GaAlP₂ (space group Cm); MACE-MPA-0 (machine-learned potential); volume 20.9 Å³/atom
WMn2Sn (space group Fm-3m); PET-MAD-S 1.6 (machine-learned potential); volume 13.8 Å³/atom; vs experimental value: volume 15.75 Å³/atom (diffraction)
BaFeHfO₄ (space group I4mm); PET-OMat-S (machine-learned potential); volume 14.2 Å³/atom
Li₃Ag₃Sn₂ (space group Pmm2), (001) in-plane biaxial strain of -2%; DFT (PBEsol); volume 17.0 Å³/atom
Ba₂HfTiSe₆ (space group P-3m1); SevenNet-l3i5 (machine-learned potential); volume 28.0 Å³/atom
CuTe (space group F-43m); DFT (PBE); volume 25.6 Å³/atom; vs experimental value: CuTe (Pmmn): volume 22.45 Å³/atom (diffraction)
fluorite-type BaCl₂; DFT (PBE); volume 33.7 Å³/atom; vs experimental value: volume 32.95 Å³/atom (diffraction)
willemite-II Si₃N₄ (space group I-43d), (001) in-plane biaxial strain of +1%; PET-OMAD-S (machine-learned potential); volume 9.7 Å³/atom; vs experimental value: unstrained Si3N4 (P63/m): volume 10.40 Å³/atom (295 K, diffraction)